Simulation summary

Task: estimate the GGA-PBE result for cubic NaTaO3 (space group Pm-3m).
Answer: computed direct gap E<sub>g</sub>,dir 3.024 eV
In the lab, NaTaO3 (orthorhombic perovskite, Pnma) shows a band gap of 4.0 eV.

Task: estimate the PET-OMAD-S (machine-learned potential) result for Sb (space group Pm-3m) (at 4.5 GPa).
Answer: volume 26.8 Å3/atom
In the lab, Sb (Pm-3m) at ambient pressure shows a volume of 31.55 Å³/atom (diffraction).

Q: What does GGA-PBE give for Ta<sub>2</sub>NbPO<sub>10</sub> (space group #6) (remark: doubtful)?
A: The average electron effective mass is 1.30 m0.

Q: What does r2SCAN meta-GGA give for Nb4AlCN4 (space group R3m) (at 7.5 GPa)?
A: The density of states within about 0.2 eV of the Fermi energy is 0.257 states/eV per atom.

Q: What does GGA-PBEsol give for HfCrN<sub>2</sub> (space group #187)?
A: The lowest q = 0 optical phonon frequency ν<sub>opt</sub> (minus sign if imaginary) is 184.7 1/cm.

Task: estimate the GGA-PBEsol result for L12 PtNi<sub>3</sub> (space group #221) (P = 8 GPa).
Answer: magnetization M 0.58 Bohr magnetons per atom
As measured, PtNi3 (Cu3Au type (L1_2), ordered, Pm-3m) at ambient pressure has a saturation moment per atom of 0.38 μB (annealed, ordered; extrapolated to 0 K).

Task: estimate the GFN1-xTB (tight binding) result for InAl<sub>5</sub>P<sub>6</sub> (space group #156).
Answer: K<sub>0</sub> 70 GPa

Task: estimate the MACE-MPA-0 (machine-learned potential) result for FeCoNi<sub>2</sub> (space group #119).
Answer: K<sub>0</sub> 193 GPa

Task: estimate the MACE-MPA-0 (machine-learned potential) result for Ni<sub>6</sub>AuCu<sub>2</sub>Sn<sub>3</sub> (space group #71) ((100) plane strained biaxially by -1%).
Answer: energy difference ΔE with respect to the unstrained lattice 1.995 meV per atom and direction-averaged in-plane stress σ<sub>ip</sub> (positive for tension) -2.366 GPa

Q: What does GGA-PBE give for Sr<sub>2</sub>ZrPbO<sub>6</sub> (space group #25)?
A: The average electron effective mass is 0.30 m0.

Q: What does PET-OMat-S (machine-learned potential) give for a sheet of ferrous bromide?
A: The formation energy is -0.57 eV per atom.

Task: estimate the GGA-PBE result for hcp Tm (space group P63/mmc) (-3% uniaxial strain along [11-20]).
Answer: computed band gap E<sub>g</sub> 0.00 eV
In experiments on unstrained Tm (P63/mmc), the band gap is 0 eV (a metal, no gap).

Q: What does SCAN give for Li<sub>2</sub>PbO<sub>2</sub> (space group #15)?
A: The volume is 14.2 Å3/atom.

Q: What does GGA-PBEsol give for ordered Mg<sub>0.25</sub>Zn<sub>0.75</sub>O (space group #156)?
A: The harmonic average of the effective mass of holes over crystal directions is 0.719 m0.

Q: What does r2SCAN+D3(BJ)-ATM give for BaSrTi2O6 (space group R3m) (+2% biaxial strain in the (0001) plane)?
A: The static k value is 71.4.
Experimentally, unstrained Ba0.5Sr0.5TiO3 (alloy, Pm-3m) has a static permittivity of 1908 (at 1 kHz).

Task: estimate the GGA-PBE result for MgAl2ZrO6 (space group P4/mmm).
Answer: computed band gap E<sub>g</sub> 1.97 eV